DFT results

Compound & Symmetry & Case & Method & Remark & Result & experiment \\
\hline
rhombohedral Na$_{3}$VH$_{6}$ & R$\bar{3}$ & lattice fixed to that of Na$_{3}$CrH$_{6}$ & LDA & - & density of states within about 0.2 eV of the Fermi level 0.687 states/eV per atom; spin polarisation near the Fermi level 100 %; largest spin moment on one atom 1.658 μB & - \\
tetragonal Zr$_{4}$PdAu & I422 & - & BLYP & - & volume 21.7 Å³/atom & - \\
Ti2N & Cmcm & - & r2SCAN & - & volume 12.2 Å³/atom & Ti2N (I41/amd): volume = 12.58 Å³/atom (diffraction) \\
rhombohedral GaZrCN & R3m & - & PBEsol & without LO-TO splitting & top optical phonon 567 cm-1 & - \\
rhombohedral GdKO$_{2}$ & R$\bar{3}$m & - & SevenNet-0 (machine-learned potential) & - & lowest optical phonon at the zone centre (negative if imaginary) -96.54 cm⁻¹ & - \\
rhombohedral SrNiAu$_{2}$ & R3m & - & PBEsol & - & lowest optical phonon at the zone centre (negative if imaginary) 62.18 cm⁻¹ & - \\
trigonal Sn$_{4}$Zn$_{2}$S$_{3}$Se$_{3}$ & P3m1 & lattice fixed to that of Hg$_{4}$Zn$_{2}$S$_{3}$Se$_{3}$ & PBEsol & without LO-TO splitting & top optical phonon 308 cm-1 & - \\
tetragonal strontium thioaluminate & I422 & (110) in-plane biaxial strain of -1.6% & r2SCAN+D3(BJ) & - & static permittivity 8.3 & - \\
tetragonal zinc aluminum selenide & I$\bar{4}$2m & (110) in-plane biaxial strain of -1% & r2SCAN & - & lowest optical phonon at the zone centre (negative if imaginary) 91.85 cm⁻¹ & - \\
tetragonal TaNbRu & I4mm & - & r2SCAN+SOC & - & energy of formation -0.29 eV/atom & - \\
Sn3SiGe4 & Cm & +1.5% uniaxial strain along [001] & PET-OMat-S (machine-learned potential) & - & volume 28.3 Å³/atom & - \\
tetragonal Mo$_{2}$CuRh & P4/mmm & - & PET-MAD-S 1.6 (machine-learned potential) & without LO-TO splitting & top optical phonon 224 cm-1 & - \\
rhombohedral CsLuSeTe & R3m & - & r2SCAN & - & density 6.166 g/cm³; mean distance to the nearest neighbour 3.100 Å; lattice constant a 4.304 Å; lattice constant c 25.91 Å; mean distance from the Lu site to its 6 nearest neighbours 2.953 Å & - \\
trirutile-type magnesium ditantalate & - & uniaxial strain ∥ [110]: +1.6%, transverse dimensions constant & HSE06 & without LO-TO splitting & top optical phonon 891 cm-1 & - \\
orthorhombic MgTi$_{5}$Al$_{2}$ & Cmmm & - & PBEsol & - & theoretical band gap 0.00 eV & - \\
monoclinic Mg$_{2}$BrI$_{3}$ & Pm & - & HSE06+D3 & - & volume 33.5 Å³/atom & - \\